Simulation summary

With r2SCAN+rVV10, we obtain for orthorhombic MgSrGeF6 (space group Pmn21) a formation energy of -3.44 eV per atom.

With r2SCAN+rVV10, we obtain for AgRhP2Se6 (space group P-31c) a formation energy of -0.26 eV per atom.

Calculations on SrHg(SeO3)2 (space group P21/c) with r²SCAN yield a formation energy of -1.34 eV per atom.

With r²SCAN, we obtain for hexagonal Hf2Pa2ThP5 (space group P63/mmc) a formation energy of -1.45 eV per atom.

Calculations on NaLiS (space group P-62m) with r²SCAN yield a formation energy of -1.36 eV per atom.

Calculations on tetragonal TiLaRbO4 (space group P4/nmm) with r2SCAN+rVV10 yield a formation energy of -3.30 eV per atom.

With r²SCAN, we obtain for tetragonal ZrSc2CaN4 (space group I4/mmm) a formation energy of -1.88 eV per atom.

With r²SCAN, we obtain for orthorhombic Ir2Rh3Y2B4 (space group Fmmm) a formation energy of -0.79 eV per atom.

With r²SCAN, we obtain for triclinic Rh4Y13Sb9Te4 (space group P-1) a formation energy of -1.31 eV per atom.

Calculations on LaHg2MoF6 (space group Fm-3m) with r2SCAN+U yield a formation energy of -2.76 eV per atom.

Calculations on orthorhombic AgCa2 (space group Pnma) with r²SCAN yield a formation energy of -0.22 eV per atom.

Calculations on GdTh2As2Te (space group P63/mmc) with r2SCAN+rVV10 yield a formation energy of -1.53 eV per atom.

Calculations on triclinic NHS2F6 (space group P1) with rev-vdW-DF2 yield a formation energy of -1.26 eV per atom.

With r²SCAN, we obtain for tetragonal RhMgGe (space group P4/nmm) a formation energy of -0.57 eV per atom.

With r2SCAN+rVV10, we obtain for Rb2Cr3Te4 (space group Ibam) a formation energy of -0.62 eV per atom.

With r2SCANh, we obtain for trigonal ordered Mg0.25Zn0.75S (space group P3m1) a formation energy of -1.14 eV per atom.

With HSEsol, we obtain for cubic ordered Cs0.5Rb0.5GeBr3 (space group Fm-3m) a formation energy of -1.16 eV per atom.

With GGA-PBE, we obtain for MgSc2O4 (space group Fd-3m) a formation energy of -3.27 eV per atom.

With r2SCAN+U+rVV10, we obtain for orthorhombic VKCl3 (space group Pnma) a formation energy of -1.89 eV per atom. When VKCl3 (phase not stated) is measured, the formation enthalpy is -235.1 kcal/mol.

With GGA-PBE, we obtain for CaFeF5 (space group C2/c) a formation energy of -2.93 eV per atom.

With r²SCAN, we obtain for ScZr7Co16In8 (space group I4mm) a formation energy of -0.24 eV per atom.

With r²SCAN, we obtain for orthorhombic boric oxide (B2O3) (space group P212121) a formation energy of -2.47 eV per atom. In the lab, B2O3 (phase not stated) shows a formation enthalpy of -302 kcal/mol (298 K, crystalline).

With r2SCAN+rVV10, we obtain for tetragonal silver perrhenate (AgReO4) (space group I41/a) a formation energy of -1.43 eV per atom. As measured, it has a formation enthalpy of -736.4 kJ/mol.

Calculations on cubic CoSeS (space group P213) with r²SCAN yield a formation energy of -0.38 eV per atom.

Calculations on monoclinic Pb3RbO6 (space group Cm) (non-spin-polarized) with r²SCAN yield a formation energy of -1.08 eV per atom.

With r²SCAN, we obtain for monoclinic ordered Ba0.5Ca0.5SiN2 (space group P21) a formation energy of -1.34 eV per atom.

With r²SCAN, we obtain for cubic caesium dichlorobromide (CsBrCl2) (space group Pa-3) a formation energy of -1.26 eV per atom.

Calculations on K2TiP2 (space group Ibam) with GGA-PBE yield a formation energy of -0.69 eV per atom.

With GGA-PBE, we obtain for orthorhombic LiB2H7 (space group Fdd2) a formation energy of -0.20 eV per atom.

Calculations on betaII-lithium iron silicate with r2SCAN+U yield a formation energy of -2.49 eV per atom.

Calculations on orthorhombic Al2RaTe4 (space group Cccm) with r2SCAN+rVV10 yield a formation energy of -1.04 eV per atom.

With r²SCAN, we obtain for monoclinic FeTi2Si2 (space group C2/m) a formation energy of -0.65 eV per atom.